DFT results

Compound, Space group, Case, Theory, Result, experiment
B1 LiH, -, -, PET-OMAD-S (machine-learned potential), G_VRH 37.60 GPa; Young's modulus (Voigt–Reuss–Hill average) 84.46 GPa; C11 87.03 GPa; C12 12.50 GPa; C44 37.83 GPa; νH 0.123, "shear modulus 36.5 GPa (polycrystal, 298 K, 7Li isotope, Voigt average of single-crystal constants, ultrasound), Young's modulus 76 GPa (polycrystal, 298 K, 7Li isotope, ultrasound), C11 63.6 GPa (single crystal, ultrasonic sound velocity), C12 14.76 GPa (single crystal, 298 K, natural Li isotopes, adiabatic), C44 45.01 GPa (single crystal, 298 K, natural Li isotopes, adiabatic), Poisson's ratio 0.089 (polycrystal, 298 K, 7Li isotope, Voigt average of single-crystal constants, ultrasound)"
3C-GeC, -, -, DFT (LDA), G_VRH 158.3 GPa; Young's modulus (Voigt–Reuss–Hill average) 373.7 GPa; largest normal-mode wavenumber at the simulation cell's Brillouin-zone center 764.3 cm-1; νH 0.181; isotropic aggregate VP 8.193 km/s; transverse elastic wave velocity in the polycrystal 5.115 km/s, -
Cu3InGa2O6, "C2/m, no. 12", -, PET-OMAD-S (machine-learned potential), G_VRH 53.13 GPa; Young's modulus (Voigt–Reuss–Hill average) 142.6 GPa; largest normal-mode wavenumber at the simulation cell's Brillouin-zone center 679.7 cm-1; CuGaO2–CuInO2 mixing energy (R-3m endmembers as reference) 14.19 meV/atom; νH 0.342; isotropic aggregate VP 5.900 km/s, -
BaTiF6, "R-3m, no. 166", -, DFT (PBEsol), G_VRH 25.46 GPa; Young's modulus (Voigt–Reuss–Hill average) 66.59 GPa; C11 98.56 GPa; C12 44.15 GPa; C13 29.62 GPa, -
HfSiS, "P4/nmm, no. 129", -, DFT (PBEsol), G_VRH 102.5 GPa; Young's modulus (Voigt–Reuss–Hill average) 250.1 GPa; C11 274.9 GPa; C12 91.11 GPa; C13 86.85 GPa; C33 261.5 GPa, -
wurtzite GaP, -, -, PET-OMAD-S (machine-learned potential), G_VRH 44.38 GPa; Young's modulus (Voigt–Reuss–Hill average) 111.7 GPa; C11 141.3 GPa; C12 53.39 GPa; C13 34.93 GPa; C33 165.2 GPa, "GaP (F-43m): shear modulus 56.5 GPa, Young's modulus 142 GPa"
NaScSe2, "R-3m, no. 166", -, PET-OMAD-S (machine-learned potential), G_VRH 27.56 GPa; Young's modulus (Voigt–Reuss–Hill average) 68.66 GPa; C11 92.11 GPa; C12 26.01 GPa; C13 25.49 GPa; C33 69.95 GPa, -
ordered Mg0.5Zn0.5Se, "R-3m, no. 166", (0001)-plane biaxial strain: -1%, DFT (PBEsol), G_VRH 40.17 GPa; Young's modulus (Voigt–Reuss–Hill average) 102.7 GPa; C11 135.4 GPa; C12 52.84 GPa; C13 44.91 GPa, -
TaMoN2, Pmm2, -, PET-OMat-S (machine-learned potential), G_VRH 187.8 GPa; Young's modulus (Voigt–Reuss–Hill average) 478.8 GPa; νH 0.275; isotropic aggregate VP 7.102 km/s; transverse elastic wave velocity in the polycrystal 3.959 km/s; θD^el 598.2 K, -
Na2ClF, "P4/mmm, no. 123", -, DFT (PBEsol), G_VRH 19.19 GPa; Young's modulus (Voigt–Reuss–Hill average) 47.87 GPa; largest normal-mode wavenumber at the simulation cell's Brillouin-zone center 294.6 cm-1; νH 0.247; isotropic aggregate VP 4.975 km/s; transverse elastic wave velocity in the polycrystal 2.882 km/s, -
θ-Al2Cu, -, -, PET-OMAD-S (machine-learned potential), G_VRH 35.32 GPa; Young's modulus (Voigt–Reuss–Hill average) 94.92 GPa; C11 150.8 GPa; C12 76.48 GPa; C13 75.61 GPa; C33 154.9 GPa, "shear modulus 41.4 GPa (4.2 K, ultrasonic pulse-echo), Young's modulus 109.9 GPa (theta phase, 4.2 K, pulse-echo-overlap ultrasound)"
SrB6, "Pm-3m, no. 221", -, PET-OMAD-S (machine-learned potential), G_VRH 116.2 GPa; Young's modulus (Voigt–Reuss–Hill average) 269.5 GPa; C11 388.1 GPa; C12 3.86 GPa; C44 81.98 GPa; νH 0.160, -
brucite MgH2O2, P-3m1, -, PBE+D3(BJ), G_VRH 43.34 GPa; Young's modulus (Voigt–Reuss–Hill average) 103.8 GPa; C11 166.0 GPa; C12 46.31 GPa; C13 14.45 GPa, "shear modulus 35.8 GPa (Brillouin elastic constants), C11 156.7 GPa (brucite, trigonal, single crystal, 300 K, Brillouin scattering), C12 44.4 GPa (brucite (CdI2-type, trigonal), single crystal, 300 K, Brillouin spectroscopy), C13 12 GPa (brucite, trigonal, single crystal, 300 K, Brillouin scattering)"
ordered Sc0.5In0.5N, "R-3m, no. 166", (10-10)-plane biaxial strain: +1.2%, DFT (PBEsol), G_VRH 102.5 GPa; Young's modulus (Voigt–Reuss–Hill average) 258.8 GPa; ΔE vs. the undeformed cell 4.067 meV/atom; average in-plane stress (tensile positive) 4.545 GPa; νH 0.262, -
rocksalt AgCl, -, -, DFT (PBE), G_VRH 7.24 GPa; Young's modulus (Voigt–Reuss–Hill average) 20.61 GPa; C11 57.64 GPa; C12 37.99 GPa; C44 5.89 GPa; νH 0.423, "shear modulus 7.099 GPa (face centered cubic), Young's modulus 20 GPa, C11 60.1 GPa (single crystal, 293 K, ultrasonic), C12 36.4 GPa (rock-salt, single crystal, 300 K), C44 6.25 GPa (single crystal, 293 K, ultrasonic), Poisson's ratio 0.41 (cerargyrite)"
α-MgH2, "P42/mnm, no. 136", -, DFT (PBEsol), G_VRH 32.68 GPa; Young's modulus (Voigt–Reuss–Hill average) 80.97 GPa; C11 68.72 GPa; C12 41.12 GPa; C13 31.12 GPa, -